How well do first-principles methods describe Sc3BSn (Pm-3m)?

### Lattice constant a
| source | value | notes |
|---|---|---|
| GGA-PBE | 4.654 Å | calculated |
| r²SCAN | 4.647 Å | calculated |
| GGA-PBEsol | 4.604 Å | calculated |
| lab | 4.571 Å | diffraction |

### Volume
| source | value | notes |
|---|---|---|
| revTPSS | 19.81 Å³/atom | calculated |
| MACE-MPA-0 (machine-learned potential) | 19.96 Å³/atom | calculated |
| PET-OMat-S (machine-learned potential) | 20.19 Å³/atom | calculated |
| PET-MAD-S 1.6 (machine-learned potential) | 20.04 Å³/atom | calculated |
| PET-OMAD-S (machine-learned potential) | 19.49 Å³/atom | calculated |
| GGA-PBE | 20.19 Å³/atom | calculated |
| r2SCAN+rVV10 | 19.91 Å³/atom | calculated |
| DFT-LDA | 18.84 Å³/atom | calculated |
| rMS-RPBEl | 20.57 Å³/atom | calculated |
| MS2 | 20.16 Å³/atom | calculated |
| BLYP | 20.89 Å³/atom | calculated |
| r²SCAN | 20.07 Å³/atom | calculated |
| optB88-vdW | 20.1 Å³/atom | calculated |
| GGA-PBEsol | 19.49 Å³/atom | calculated |
| lab | 19.10 Å³/atom | diffraction |